We ran r2SCAN on alpha-ditantalum carbide (space group #164) and found that its bulk modulus is 272 GPa.
When Si5GeSn4 (space group R3m) (+1% biaxial strain in the (10-10) plane) is calculated with r2SCAN, the electronic DOS in a window of about ±0.2 eV centered on the Fermi energy is 0.018 states/eV per atom, the strain energy per atom is 2.191 meV per atom and the average in-plane normal stress (+ tensile, − compressive) is 1.400 GPa.
We ran PBEsol on RuCo3Ni2 (space group Amm2) and found that its density is 10.03 g/cm³, its mean distance to the closest neighbouring atom is 2.460 angstrom, its unit-cell parameter a is 4.011 angstrom, its length of lattice vector b is 2.512 angstrom, its cell parameter along the c axis is 12.99 angstrom and its average of the 12 shortest interatomic distances from the Ru site is 2.505 angstrom.
We ran SCAN on tetragonal Ag$_{2}$Br$_{5}$HfI (space group #107) (remark: doubtful: it includes the strain energy of another functional's geometry) and found that its formation energy per atom is -1.0 eV/atom.
When monoclinic ordered Sc$_{2}$Si$_{0.5}$Ge$_{0.5}$Se (space group #10) is calculated with MACE-MPA-0 (machine-learned potential), the V/N is 21 A^3/atom.
When Sn3SeTe2 (space group P-3m1) (P-3m1 order with 17% unlike pairs) is calculated with SOGGA, the theoretical electronic band gap is 0.0 eV.
When fcc elemental iron ([110] axis strained uniaxially by -1.5%) is calculated with r²SCAN+SOC, the theoretical electronic band gap is 0.0 eV. Measurements on unstrained Fe (gamma, Fm-3m) find a band gap of 0 eV (metallic, no gap).
When orthorhombic-I hafnium(IV) oxide (space group #61) (shear strain of +1.5% between the [001] and [010] directions) is calculated with r2SCAN, the electron effective mass m* is 1.19 m0.
We ran PBEsol on trigonal Mo$_{3}$Nb$_{2}$W$_{4}$ (space group #164) and found that its theoretical electronic band gap is 0.0 eV.
We ran MACE-MPA-0 (machine-learned potential) on Zr2TaMn3 (space group P4/mmm) and found that its V/N is 16 A^3/atom.
When monoclinic Co$_{3}$Ge$_{2}$Ni$_{3}$Si$_{2}$ (space group #8) is calculated with HSE06 (remark: doubtful: it includes the strain energy of another functional's geometry), the formation energy per atom is -0.1 eV/atom.
When tetragonal GdLa$_{3}$O (space group #123) is calculated with r2SCAN, the electronic DOS in a window of about ±0.4 eV centered on the Fermi energy is 0.884 states/eV per atom, the G$_{H}$ is 27.02 GPa, the VRH-averaged elastic modulus E is 68.18 GPa, the elastic stiffness c11 is 68.40 GPa, the elastic stiffness c12 is 36.57 GPa and the elastic stiffness c13 is 35.81 GPa.
When AgNaIn2S4 (space group I-42m) is calculated with evGW@r²SCAN, the theoretical electronic band gap is 2.4 eV.
We ran r2SCAN on Ge3Si3C4 (space group Imm2) (+2.25% shear strain between [010] and [100]) and found that its mean distance to the closest neighbouring atom is 1.958 angstrom, its minimum distance from C to its nearest neighbors is 1.924 angstrom and its longest C–X distance (X = first-shell neighbor) is 2.010 angstrom.
When orthorhombic C$_{3}$Te$_{2}$ (space group #64) (at a pressure of 2 GPa) is calculated with r²SCAN+D3(BJ), the V/N is 21 A^3/atom.
We ran r2SCAN on ilmenite-type magnesium metagermanate (space group #148) (uniaxially strained by -1.5% along [1$\bar{1}$00], zero transverse strain) and found that its strain energy per atom is 2.991 meV per atom and its axial stress under uniaxial loading (tensile positive) is -5.998 GPa.
We ran LDA on tetragonal CaFeSb$_{2}$ (space group #129) (at a pressure of 3 GPa) (remark: doubtful) and found that its spin-orbit-induced magnetic anisotropy energy (positive for an easy axis) is -0.039 meV per atom.
When trigonal Bi$_{2}$Li$_{2}$Th (space group #164) (at a pressure of 1 GPa) is calculated with HSE06, the theoretical electronic band gap is 0.6 eV.
We ran SCAN+rVV10 on rhombohedral CrF$_{6}$Ni (space group #148) (remark: doubtful: it includes the strain energy of another functional's geometry) and found that its formation energy per atom is -2.6 eV/atom.
We ran MVS on monoclinic CeK$_{3}$S$_{8}$Sb$_{2}$ (space group #14) and found that its magnetic moment is 0.1 μB/atom.
When cubic CdFe$_{4}$Ta (space group #216) is calculated with LDA, the magnetic moment is 0.9 μB/atom.
We ran PBEsol on trigonal Al$_{2}$Co$_{2}$Sn (space group #164) (keeping the Co$_{2}$Al$_{2}$Ge lattice) and found that its theoretical electronic band gap is 0.0 eV.
When orthorhombic indium oxide bromide (InOBr) (space group #59) is calculated with r²SCAN+D3(BJ), the density is 5.453 g/cm³, the mean distance to the closest neighbouring atom is 2.315 angstrom, the unit-cell parameter a is 3.639 angstrom, the length of lattice vector b is 4.067 angstrom, the cell parameter along the c axis is 8.671 angstrom and the average of the 4 shortest interatomic distances from the In site is 2.195 angstrom. When it is measured, a = 3.611 Å (quoted from ICSD 24059, on the paper's own axes).
We ran LC-ωPBE on tetragonal bismuth orthotantalate (BiTaO$_{4}$) (space group #141) and found that its theoretical electronic band gap is 8.9 eV. Measurements on BiTaO4 (phase not stated) find a band gap of 2.6 eV.